crystal; symmetry; case; functional; remark; volume [Å³/atom]; experiment
monoclinic Ca₂Co₂N₃; C2/m, #12; at p = 15 GPa; PET-OMat-S (machine-learned potential); -; 11.4; -
tetragonal Y₅LiIn₄; P4/mmm, #123; -; CHGNet 0.3.0 (machine-learned potential); doubtful: it relaxed to a cell whose proportions differ from the given one's by over 8%; 26.5; -
rhombohedral Hf₃Mo₂C₂N₃; R3m, #160; at p = 5 GPa; CHGNet 0.3.0 (machine-learned potential); -; 11.2; -
orthorhombic Cs₃AuGe₄; Pmmn, #59; -; DFT (PBEsol); -; 35.3; volume = 35.69 Å³/atom (diffraction)
cubic TaAg₃; Pm3̄m, #221; -; SevenNet-0 (machine-learned potential); -; 18.0; -
tetragonal triuranium silicide; -; -; PET-MAD-S 1.6 (machine-learned potential); -; 18.6; volume = 19.77 Å³/atom (diffraction)
Ta2Re; I4/mmm; -; r2SCAN meta-GGA; -; 16.8; -
cubic TiMo₄In; F4̄3m, #216; -; DFT (PBEsol); -; 16.8; -
cubic Zr₃Rh; Pm3̄n, #223; -; r2SCAN meta-GGA; -; 19.9; -
hexagonal TiNiGe; P6̄2m, #189; (101̄0)-plane biaxial strain: +1.6%; DFT (PBEsol); -; 13.7; -
tetragonal SrCu₂O₄; I4₁/a, #88; -; MACE-MPA-0 (machine-learned potential); -; 12.6; -
trigonal LuCu₃P₂; P3̄m1, #164; -; HSE06 hybrid DFT; -; 14.8; -
V3Pd7; C2/m; spins ferromagnetic; DFT (PBEsol); -; 14.0; -
monoclinic MgGeAl₂In₂O₈; Cm, #8; -; SevenNet-0 (machine-learned potential); doubtful: it relaxed to a cell whose proportions differ from the given one's by over 8%; 12.2; -
D019 WCo₃; -; -; HISS; doubtful: the run may have ended in a false, metastable or unconverged electronic or spin state; 13.2; volume = 11.69 Å³/atom (diffraction)
tetragonal Li₂YbYF₈; I4̄, #82; -; DFT (PBEsol); -; 11.5; -
orthorhombic Mg₄Sn₃; Immm, #71; -; optB88-vdW; -; 23.8; -
cubic potassium cadmium trifluoride; Pm3̄m, #221; -; MS-B86bl; -; 18.1; KCdF3 (Pnma): volume = 16.13 Å³/atom (diffraction)
KRuBi2O6; R3; -1.2% biaxial strain in the (0001) plane; DFT (PBEsol); -; 14.9; -
tetragonal Mn₃Co; I4/mmm, #139; -; DFT (PBEsol); -; 10.2; -
monoclinic BiS₂ (bismuth disulfide); C2/m, #12; -; r2SCAN+rVV10; -; 26.7; -
half-Heusler LiInSn; F4̄3m, #216; -; optB88-vdW; -; 26.9; volume = 24.80 Å³/atom (diffraction)
orthorhombic Pb₄SSe₂Te; F222, #22; -; DFT (PBEsol); doubtful: it relaxed to a cell whose proportions differ from the given one's by over 8%; 29.1; -
hexagonal La₃Co₂NiSn₃; P6̄2m, #189; -; SG4; -; 20.9; -